Calculated properties

## Pt2AgZn (Pmmm), under +1% of biaxial strain in the (100) plane ({100} on the underlying tetragonal axes)
r2SCAN results
density of states within about 0.4 eV of the Fermi level: 0.334 states/eV per atom

## TiTaNb2C2 (P3m1), Hf_Ta defect, 1 in 4
PBEsol results
density of states within about 0.4 eV of the Fermi level: 0.637 states/eV per atom

## Pt3PdGeSi3 (Pm), Sb substituting for Si (next to 1 Pd, 5 Pt and 2 Si), 1 in 12
r2SCAN results
density of states within about 0.4 eV of the Fermi level: 0.255 states/eV per atom

## L12 FeNi3
r2SCAN results
density of states within about 0.4 eV of the Fermi level: 0.566 states/eV per atom
spin polarisation near the Fermi level: -55.61 %
largest spin moment on one atom: 3.161 μB
measured: ordered moment 2.97 μB (for Fe, neutron diffraction)

## Cs2HgGeCl6 (Amm2), Va_Cs^{0} defect, 30-atom cell
r2SCAN results
density of states within about 0.4 eV of the Fermi level: 0.095 states/eV per atom

## β-lithium aluminide (Fd-3m), Va_Al^{0} defect, 32-atom cell
LDA results
density of states within about 0.4 eV of the Fermi level: 0.191 states/eV per atom

## NiB (Cmcm)
rev-vdW-DF2 results
density of states within about 0.4 eV of the Fermi level: 0.307 states/eV per atom

## ordered Zr0.5Ti0.5AlSb (F222), As_Sb defect, 8.33% As
LAK results
density of states within about 0.4 eV of the Fermi level: 0.406 states/eV per atom

## NbWS4, freestanding sheet
r2SCAN results
density of states within about 0.4 eV of the Fermi level: 0.389 states/eV per atom

## Mn2Al2PbGe (P4mm), Mo_Mn defect, 25% Mo
PBEsol results
density of states within about 0.4 eV of the Fermi level: 0.522 states/eV per atom
spin polarisation near the Fermi level: -10.53 %
net spin moment of the cell: 7.242 μB
largest spin moment on one atom: 2.357 μB

## NiCuAl (P3m1), Ge substituting for Al, 25% Ge
rev-vdW-DF2 results
density of states within about 0.4 eV of the Fermi level: 0.568 states/eV per atom

## NiAs-type PtBi (P63/mmc), Sn substituting for Bi, 12.5% Sn
PBEsol results
density of states within about 0.4 eV of the Fermi level: 0.447 states/eV per atom

## Si3CGe2 (P3m1), B_Si defect (next to 1 C), 1 in 12
PBEsol results
density of states within about 0.4 eV of the Fermi level: 0.144 states/eV per atom

## AuSn4 (C2/c)
optB88-vdW results
density of states within about 0.4 eV of the Fermi level: 0.422 states/eV per atom

## PdAgCu2 (P4/mmm), Va_Pd^{0} defect, 32-atom cell
PBE results
density of states within about 0.4 eV of the Fermi level: 0.300 states/eV per atom

## ordered Ga0.6Al0.4As0.2Sb0.8 (Cm), Sb_Ga^{0} defect (site 3 of 3), 30-atom cell
LDA results
density of states within about 0.4 eV of the Fermi level: 0.165 states/eV per atom